At the HSE06@PBE level, rutile-type SiO2 (at 8 GPa) shows a calculated E_gap of 7.89 eV. Measurements on SiO2 (P42/mnm) at ambient pressure find an optical gap of 8.75 eV (single crystal, 290 K, optical absorption threshold). According to DFT (PBE), CsCl-type AgLi has a ρ of 5.962 g/cm^3, an average nearest-neighbour interatomic distance of 2.749 Å, a unit-cell parameter a of 3.174 Å and an average of the 8 shortest interatomic distances from the Li site of 2.749 Å. When AgLi (Pm-3m) is measured, the density is 5.99 g/cm³ (CsCl type) and a = 3.169 Å (CsCl type (B2), at 49.88 at.% Li, X-ray diffraction). At the DFT (PBEsol) level, B2 WMo [Pm-3m, cubic] (started as P4/mmm) shows a total energy with respect to the CsCl structure type of 1.51 meV/atom. At the SevenNet-0 (machine-learned potential) level, CuSeO4 [Cmcm, orthorhombic] (-0.75% uniaxial strain along [100]) shows a volume of 12.6 Å³/atom. According to DFT (PBEsol), Al3Co4 [R-3m, rhombohedral] (on the lattice of Fe3Co4) has a magnetic moment per atom of 0.14 μB/atom. At the MACE-MPA-0 (machine-learned potential) level, Si2SnGeO8 [Cmm2, orthorhombic] shows a bulk modulus K of 229 GPa. At the vdW-DF-cx level, AuBr [P42/ncm, tetragonal] (-4.5% uniaxial strain along [100]) (remark: without LO-TO splitting) shows a highest Γ-point phonon frequency of 240 1/cm. According to DFT (PBE), SnSi4 [C2/m, monoclinic] has a ρ of 3.564 g/cm^3, an average nearest-neighbour interatomic distance of 2.492 Å and an average of the 4 shortest interatomic distances from the Sn site of 3.075 Å. According to GFN1-xTB (tight binding), hcp Ru [P63/mmc] (+0.5% biaxial strain in the (0001) plane) has a lowest optical phonon frequency at Γ (imaginary shown as negative) of 157.0 1/cm. According to DFT (PBE), CdSnF6 [R-3, rhombohedral] (+3% biaxial strain in the (0001) plane) has an E_strained − E_unstrained of 1.290 meV/atom and a direction-averaged in-plane stress σ_ip (positive for tension) of 0.407 GPa. According to DFT (PBEsol), Ni3Ag3Sn2 [Pm] (+3% biaxial strain in the (001) plane) has a distance from Ag to its farthest first-shell neighbor of 3.338 Å and a strain perpendicular to the (001) plane of -2.670 %. At the MACE-MPA-0 (machine-learned potential) level, ZnS [P63mc, hexagonal] (+3% biaxial strain in the (0001) plane) shows a volume of 21.1 Å³/atom. Experimentally, unstrained ZnS (8-layer polytype, P63mc) has a volume of 19.71 Å³/atom (diffraction). At the RPBE level, Li2Sc2SiGe3O12 [P1, triclinic] shows an electron band mass of 0.62 m_e. At the r²SCAN+D3(BJ) level, Cu2ZnPbS4 [I-42m, tetragonal] (remark: doubtful: it includes the strain energy of another functional's geometry) shows a total energy with respect to the I-4 structure of 0.94 meV/atom. According to DFT (PBEsol), Na5LiTe6 [P-62m] has a density of electronic states g(E) within roughly 0.4 eV on either side of the Fermi level of 0.362 states/eV per atom. According to PET-OMat-S (machine-learned potential), Co4B3 [C2/c, monoclinic] (+1% uniaxial strain along [001]) has a volume of 8.3 Å³/atom. At the HSEsol level, In2GaPAs2 [P3m1, trigonal] shows a calculated E_g (direct) of 0.158 eV. According to r2SCAN meta-GGA, MnGa4 [Im-3m] (-1.2% biaxial strain in the (001) plane) has a volume of 17.0 Å³/atom. According to PET-OMat-S (machine-learned potential), Li2TaSbO6 [R-3, rhombohedral] (remark: without LO-TO splitting) has a highest Γ-point phonon frequency of 831 1/cm. At the PET-OMAD-S (machine-learned potential) level, Cd3ZnS4 [P3m1] shows a volume of 23.3 Å³/atom. At the DFT (PBEsol) level, Os4GeSi3 [R3] (+3% biaxial strain in the (11-20) plane) shows a calculated E_gap of 0.22 eV. At the PET-OMat-S (machine-learned potential) level, Ba3ZrHf2O9 [P4/mmm, tetragonal] (-0.5% biaxial strain in the (001) plane) shows an E_strained − E_unstrained of 0.795 meV/atom and a direction-averaged in-plane stress σ_ip (positive for tension) of -1.729 GPa. At the r2SCAN meta-GGA level, Nb3W3C2N4 [Cm, monoclinic] (+0.75% biaxial strain in the (001) plane) shows a density of electronic states g(E) within roughly 0.4 eV on either side of the Fermi level of 0.152 states/eV per atom, an E_strained − E_unstrained of 2.657 meV/atom and a direction-averaged in-plane stress σ_ip (positive for tension) of 5.355 GPa. At the DFT (PBEsol) level, YSc2InN4 [I4/mmm, tetragonal] shows a Voigt–Reuss–Hill shear modulus of 122.2 GPa, an aggregate Young's modulus Y (VRH) of 301.8 GPa, a stiffness matrix element C11 of 342.1 GPa, a stiffness matrix element C12 of 100.2 GPa and a stiffness matrix element C13 of 120.2 GPa.